In experiments on MnTe (P63/mmc), the band gap is 1.3 eV (roughly, an indirect gap, at liquid-helium temperature, on a bulk sample). HSEsol predicts that the (112̄0) MnTe surface (P6₃/mmc) (d_slab = 8.3 Å) (remark: not the ground state) has a calculated band gap Eg of 0.00 eV.
r2SCAN predicts that the (112̄0) Ag₂In surface (R3m) (d_slab = 6.1 Å) has a calculated band gap Eg of 0.00 eV.
Experimentally, GaAlO3 (alloy, R-3c) has a band gap of 6.45 eV (film, XPS energy-loss onset). HSE06@PBE predicts that the (0001) surface of GaAlO3 (R-3) (8.8 Å film) has a calculated band gap Eg of 5.52 eV.
PBE gives CdInS₂Br (C2/m) a calculated band gap Eg of 1.41 eV.
In experiments on BP (F-43m), the band gap is 2.1 eV. HSE06@PBE predicts that zinc blende BP has a calculated band gap Eg of 2.00 eV.
Measurements on bulk CrTe (B8_1 (NiAs type), P63/mmc) find a band gap of 0 eV (metallic, no gap). HSE06 predicts that the (11-20) surface of NiAs-type CrTe (P63/mmc) (4.0 Å film) has a calculated band gap Eg of 0.00 eV.
LDA predicts that NbMo (I4₁/amd) has a calculated band gap Eg of 0.00 eV.
LDA predicts that a two-dimensional crystal of BiSbTe₃ (R3m) (3L) has a calculated band gap Eg of 0.30 eV.